PBEsol run on Hf2Pd2GaBi (P-4m2) finished: volume = 20.3 A^3/atom
PET-MAD-S 1.6 (machine-learned potential) run on cubic zinc niobium fluoride ZnNbF6 (No. 225), -1.5% biaxial strain in the (001) plane finished: volume = 15.5 A^3/atom
rev-vdW-DF2 run on demicheleite-(Cl) (BiSCl) (Pnma) finished: volume = 25.7 A^3/atom; vs experiment: volume = 25.33 Å³/atom (diffraction)
SevenNet-l3i5 (machine-learned potential) run on Ni5GeSi (P4/mmm) finished: volume = 11.8 A^3/atom
PET-OMat-S (machine-learned potential) run on cubic intermetallic Y2AuMg (No. 225), +2% biaxial strain in the (111) plane finished: volume = 25.5 A^3/atom
MACE-MPA-0 (machine-learned potential) run on tetragonal intermetallic AlCrRh4Ga2 (No. 123), at 12 GPa finished: volume = 13.2 A^3/atom
r2SCAN run on LiScTaCoCu2Al3 (Pm), -0.8% biaxial strain in the (001) plane finished: volume = 14.9 A^3/atom
HSE06+D3 run on triclinic C14H14Cl2N2OZn (No. 2) finished: volume = 10.8 A^3/atom; vs experiment: volume = 11.29 Å³/atom (293 K, diffraction)
PBEsol run on orthorhombic chromium titanium hafnium nitride CrTi2HfN4 (No. 65), -0.5% uniaxial strain along [010] finished: volume = 9.5 A^3/atom
r2SCAN run on Ca2HfTi3Ir4 (C222) finished: volume = 20.0 A^3/atom
PBEsol run on hexagonal zirconium ruthenium aluminum carbide Zr4RuAlC2 (No. 187) finished: volume = 16.1 A^3/atom
HSE06 run on tetragonal intermetallic Ru4Co5 (No. 139) finished: volume = 12.6 A^3/atom